Computed values

Formula	Symmetry	System	measured	Theory	Remark	Result
Ba2ScTaO6	P4/mmm	-	-	SevenNet-l3i5 (machine-learned potential)	-	wavenumber of the lowest-lying optical phonon at the Brillouin zone centre (negative if imaginary) -122.3 1/cm
Al3W	I4/mmm, #139	-	-	rev-vdW-DF2	-	DOS within ~0.2 eV of E_F 0.673 states/eV per atom; average band velocity magnitude at E_F 3.873 10⁵ m/s
AlGaPd6	P4/mmm, #123	at 1.5 GPa	-	DFT-PBE	-	DOS within ~0.2 eV of E_F 0.796 states/eV per atom
TiSiO4	Cmmm	-	-	DFT-PBEsol	-	m_h* (harmonic average over directions) 1.773 m_0; Hill shear modulus 149.8 GPa; Hill-averaged Young's modulus 376.1 GPa
Al3Cu2	P-3m1, #164	-0.8% biaxial strain in the (0001) plane	-	DFT-PBE	-	DOS within ~0.2 eV of E_F 0.261 states/eV per atom; E_strained − E_unstrained 1.487 meV/atom; half-trace of the in-plane stress tensor (compression negative) -1.995 GPa
WSe2	-	freestanding sheet	-	HSE06@PBE	-	ionisation energy 5.23 eV
GeSiO4	Immm, #71	-	-	SevenNet-0+D3(BJ) (machine-learned potential)	-	atomic volume 8.7 Å³/atom
Ga4TeSe2S	P3m1	+3% biaxial strain in the (0001) plane	-	PBE+D3(BJ)	-	a-axis length 3.934 Å; lattice parameter c 15.51 Å; ρ 4.766 g/cm3; mean NN distance 2.496 Å; shortest S nearest-neighbour distance 2.453 Å; distance from sulfur to the furthest atom in its first coordination sphere 2.453 Å
Al2Ta	Cmmm, #65	-	-	DFT (LDA)	-	ρ 8.378 g/cm3; mean NN distance 2.698 Å; a-axis length 3.881 Å; b-axis lattice constant 12.20 Å; lattice parameter c 3.935 Å; ⟨d⟩ from the Ta site to its 12 NNs 2.814 Å
GeSi3O8	P3, #143	-	-	PBE0@PBE	-	calculated E_g (direct) 7.464 eV
orthorhombic CaCl2	Pnnm	-1.2% biaxial strain in the (010) plane	-	DFT-PBE	doubtful: the cell may not be fully relaxed	E_strained − E_unstrained 1.007 meV/atom; half-trace of the in-plane stress tensor (compression negative) -0.412 GPa
SiO2	Ima2, #46	-3.6% biaxial strain in the (001) plane	unstrained SiO2 (P42/mnm): optical gap 8.75 eV (single crystal, 290 K, optical absorption threshold)	GLLB-SC	-	calculated E_g (direct) 10.46 eV
Ru2CrVN4	P3m1, #156	-	-	DFT-PBEsol	-	DOS within ~0.2 eV of E_F 0.800 states/eV per atom
SnCu3Ag3Sb	Pmm2, #25	+2% biaxial strain in the (001) plane	-	DFT-PBEsol	-	distance from silver to the furthest atom in its first coordination sphere 3.003 Å; relative change in the (001) interplanar spacing -2.575 %
SnZr3Hf4	Pmm2, #25	-	-	DFT-PBEsol	-	distance from hafnium to the furthest atom in its first coordination sphere 3.192 Å
PtSe	F-43m, #216	-	-	DFT-PBEsol	-	formation energy 0.08 eV atom⁻¹
Ba2Si3Ge	Imm2	+1.5% uniaxial strain along [010]	-	PET-OMat-S (machine-learned potential)	-	E_strained − E_unstrained 0.807 meV/atom; stress along the uniaxial loading direction (positive for tension) 0.652 GPa
β-NaBH4	P42/nmc, #137	started as P42/nmc	-	DFT (LDA)	-	atomic volume 8.1 Å³/atom
MoO2Se	P4/mmm	at 5 GPa	-	revTPSS	-	calculated VBM–CBM gap 0.00 eV
IrMoGe2	P21, #4	-	-	PW91	-	DOS within ~0.2 eV of E_F 0.647 states/eV per atom
wurtzite GaN	P63mc	-	band gap 3.5 eV (2H, 2 K, gap at Gamma)	HSE06@PBE	-	calculated E_g (direct) 3.210 eV
AlGa2In3P6	C222, #21	-	-	DFT (LDA)	-	m_h* (harmonic average over directions) 0.181 m_0
Sn3Ge2C	P3m1, #156	-3.6% biaxial strain in the (0001) plane	-	DFT-r2SCAN	-	DOS within ~0.2 eV of E_F 0.274 states/eV per atom
SbGa2As3	P3m1, #156	-	-	DFT-PBEsol	-	atomic volume 26.0 Å³/atom
ScAlN2	P4/mmm	+1.6% biaxial strain in the (110) plane	-	MACE-MPA-0 (machine-learned potential)	without LO-TO splitting	highest Γ-point phonon frequency 522 1/cm
AgCaAs	P63/mmc, #194	-	AgCaAs (P-62m): volume 21.32 Å³/atom (diffraction)	MACE-MPA-0 (machine-learned potential)	-	atomic volume 22.7 Å³/atom
BeK4P2	R-3m, #166	-	-	DFT-PBE	without LO-TO splitting	highest Γ-point phonon frequency 844 1/cm
Mo2WTaN4	Pmm2, #25	-	-	DFT-PBE	-	formation energy -0.46 eV atom⁻¹
delta-VN	-	-	VN (Fm-3m): bulk modulus 268 GPa (single crystal, film, Voigt-Reuss-Hill average of measured single-crystal elastic constants)	DFT-PBE	-	compression modulus 316 GPa
Ti2SrBaO6	Pm, #6	-	-	DFT-PBEsol	-	formation energy -3.25 eV atom⁻¹
AlIn2Y2N5	R-3m, #166	-	-	DFT-PBEsol	-	ρ 6.755 g/cm3; mean NN distance 2.297 Å; a-axis length 3.302 Å; lattice parameter c 39.40 Å; ⟨d⟩ from the In site to its 6 NNs 2.332 Å
CuCaOS	Pmmm, #47	-	-	DFT-PBE	-	a-axis length 3.689 Å; b-axis lattice constant 4.069 Å; lattice parameter c 4.470 Å; ρ 3.753 g/cm3; mean NN distance 2.263 Å; shortest Ca nearest-neighbour distance 2.746 Å